DFT results

crystal & symmetry & system & observed & method & remark & result \\
\hline
SrPbTi2O6 & P4/mmm & -3% biaxial strain in the (001) plane & - & r2SCAN & doubtful & hole mass (harmonic mean over directions) 0.717 m_e \\
TaTi2W4Al & P4/mmm & - & - & PBE & - & volume 16.3 Å³/atom \\
Pd3Ni3In2Sb2 & Pmm2 & - & - & PET-OMat-S (machine-learned potential) & - & bulk modulus 115 GPa \\
In2GaSb3 & P3m1 & - & - & PET-OMat-S+D3(BJ) (machine-learned potential) & without LO-TO splitting & highest zone-center phonon 203 cm-1 \\
CsCl-type AlRu & - & - & - & WC & - & density of states within about 0.2 eV of the Fermi level 0.793 states/eV per atom; mean Fermi velocity 5.562 10⁵ m/s \\
phenacite-type germanium(IV) nitride & - & (0001)-plane biaxial strain: +3% & Ge3N4 (phase not stated): static permittivity 6.5 (film) & r2SCAN & - & static dielectric constant 9.5 \\
wurtzite gallium(III) nitride & - & - & bulk modulus 188 GPa (hexagonal) & GFN1-xTB (tight binding) & - & bulk modulus 97 GPa \\
Sn3SiO8 & Cmmm & uniaxial strain ∥ [001]: +1% & - & SevenNet-0 (machine-learned potential) & - & energy relative to the unstrained cell 1.053 meV/atom; uniaxial stress, positive in tension 2.955 GPa \\
Zn4SeTe3 & R3m & - & - & PBE & - & electron effective mass 0.08 m_e \\
MgZnO2 & P-4m2 & - & MgZnO2 (alloy, P63mc): band gap 4.5 eV (film) & PBEsol0 & - & calculated smallest direct gap 4.419 eV \\
V2Al5 & P4/mbm & (001)-plane biaxial strain: -0.5% & - & PBE & - & density of states within about 0.4 eV of the Fermi level 0.583 states/eV per atom \\
Sr2Ag5Zn5 & P6mm & - & - & PET-OMat-S (machine-learned potential) & - & elastic constant C44 23.94 GPa \\
lead(II) bromide & P6_3mc & - & PbBr2 (Pnma): optical gap 3.97 eV (8 K, polarized reflectance) & HSE06 & - & calculated band gap 3.41 eV \\
cubic lanthanum oxyfluoride & F-43m & - & - & HSE06@PBE & - & calculated band gap 7.13 eV \\
CuAu-ordered GaAlN2 & P-4m2 & -3% uniaxial strain along [001], other dimensions held & - & PET-OMat-S (machine-learned potential) & without LO-TO splitting & highest zone-center phonon 691 cm-1 \\
BeCd2HgTe4 & Pm & -0.75% biaxial strain in the (010) plane & - & PBE & - & volume 32.2 Å³/atom \\
Ca3GeSe4 & Pmmm & - & - & PBEsol & - & electron effective mass 0.16 m_e \\
Ga2TeSe & R3m & - & - & LDA & - & lowest optical phonon at the zone centre (negative if imaginary) 52.36 cm⁻¹ \\
HfPtS4 & P2/m & (100)-plane biaxial strain: +1.5% & - & GW (G₀W₀@PBE) & - & calculated smallest direct gap 1.532 eV \\
L10 NiCu & P4/mmm & +1.5% biaxial strain in the (100) plane & - & PET-OMAD-S (machine-learned potential) & without LO-TO splitting & highest zone-center phonon 272 cm-1 \\
wurtzite indium(III) phosphide & - & - & InP (F-43m): longitudinal speed of sound 5.13 km/s, Debye temperature 422 K (300 K, calorimetric); InP (zincblende, F-43m): transverse speed of sound 3.1 km/s (300 K) & PBE & - & longitudinal speed of sound in a polycrystal 4.696 km/s; transverse speed of sound in a polycrystal 2.605 km/s; elastic Debye temperature 290.0 K \\
SrEuTi2O6 & I-42m & - & - & MACE-MPA-0 (machine-learned potential) & - & lowest optical phonon at the zone centre (negative if imaginary) -42.03 cm⁻¹ \\
Na6O2BrI & P4/mmm & - & - & PBE+D3(BJ) & - & hole mass (harmonic mean over directions) 1.340 m_e \\
TlFeO3 & R-3c & antiferromagnetic order between adjacent (0001) planes & - & PBE & doubtful & energy relative to the ferromagnetic start -59.20 meV per Fe atom \\
MgMnO2 & I4_1/amd & - & - & PBE+U & - & volume 10.5 Å³/atom \\
hexagonal lanthanum oxysulfide & P-3m1 & (10-10)-plane biaxial strain: +1.2% & unstrained La2O2S (P-3m1): volume 19.70 Å³/atom (diffraction) & PBE & - & volume 20.4 Å³/atom \\
MoAg & Cmmm & uniaxial strain ∥ [100]: +1.5% & - & PBEsol & - & volume 15.8 Å³/atom \\
NaLiTa2O6 & R3 & - & - & MACE-MPA-0 (machine-learned potential) & - & bulk modulus 103 GPa \\
KVSO6 & P2_12_12_1 & +3.6% [100]/[010] shear strain & - & LDA & - & mean distance to the nearest neighbour 1.658 Å; shortest distance from V to its first shell of neighbours 1.593 Å; longest distance from V to its first shell of neighbours 1.789 Å \\
Cu2SeTe & P-6m2 & - & - & LDA & - & volume 18.1 Å³/atom \\
MgLu2In & Fm-3m & - & - & r2SCAN+rVV10 & - & volume 24.4 Å³/atom \\
BSbO4 & I-4 & - & - & PBEsol & - & density 4.126 g/cm³; mean distance to the nearest neighbour 1.546 Å; lattice constant a 4.781 Å; lattice constant c 6.921 Å \\